Simulation summary

Compound & Symmetry & System & Functional & Remark & Result & experiment \\
\hline
Ba2YNbO6 & Fm-3m & +1% biaxial strain in the (111) plane, other dimensions held & DFT (r2SCAN) & - & ΔE vs. the undeformed cell 3.173 meV/atom; average in-plane stress (σ_xx + σ_yy)/2 (tensile > 0) 3.276 GPa & - \\
SrAl2ZrO6 & I-42m & at p = 5 GPa & PBE0@PBE & - & calculated bandgap energy 5.4 eV & - \\
BiS2 & C2/m & - & PBE+D3(BJ) & - & shortest center-to-vertex distance in the S coordination polyhedron 2.053 Å; largest S–ligand distance in the first coordination shell 2.827 Å & - \\
AlBP2 & P-4m2 & - & RPBE+D3 & without LO-TO splitting & ω_max(Γ) 665 cm^-1 & - \\
LaMnO3 & Pnma & +1.6% biaxial strain in the (001) plane, other dimensions held & SevenNet-l3i5 (machine-learned potential) & - & ΔE vs. the undeformed cell 5.369 meV/atom; average in-plane stress (σ_xx + σ_yy)/2 (tensile > 0) 4.086 GPa & - \\
In5GaP6 & P3m1 & uniaxial [0001] strain of +1.5%, laterally clamped & DFT (PBEsol) & - & electron effective mass m* 0.05 m_0 & - \\
trigonal Te & P3221 & - & DFT (PBEsol) & - & a-axis length 4.312 Å; length of lattice vector c 5.964 Å; ρ_calc 6.618 g cm⁻³; average nearest-neighbor distance ⟨d_NN⟩ 2.912 Å; shortest center-to-vertex distance in the Te coordination polyhedron 2.912 Å; largest Te–ligand distance in the first coordination shell 2.912 Å & a = 4.451, c = 5.926 Å (trigonal chain structure, x-ray diffraction), density = 6.24 g/cm³ (hexagonal-rhombohedral, 293 K) \\
cubic perovskite KNiF3 & Pm-3m & - & mBJ & - & calculated bandgap energy 6.4 eV & band gap = 6.2 eV (cubic perovskite, approximate value) \\
Sr2ZrTiO6 & Pmm2 & - & DFT (PBEsol) & doubtful & electron effective mass m* 0.85 m_0 & - \\
ordered PtSi0.5Ge0.5 & Pmc21 & -0.75% [100] uniaxial strain & PET-OMAD-S (machine-learned potential) & - & average volume per atom 15 Å3/atom & - \\
body-centered cubic Mo & - & - & DFT (PBE) & - & mean density of states in a window of roughly ±0.2 eV centred on E_F 0.634 states/eV per atom; Fermi-surface average of v_F 7.734 10⁵ m/s; Hill-averaged shear modulus G_H 117.2 GPa; VRH Young's modulus 305.7 GPa; c11 459.7 GPa; c12 161.0 GPa & shear modulus = 126 GPa (polycrystal, 293 K), Young's modulus = 317 GPa (bcc, 294 K), C11 = 463.7 GPa (single crystal, 273 K), C12 = 176 GPa (single crystal, 293 K, ultrasonic) \\
AgLiO & P4/mmm & at 2.5 GPa & revPBE+D3(BJ) & - & mean density of states in a window of roughly ±0.2 eV centred on E_F 0.114 states/eV per atom & - \\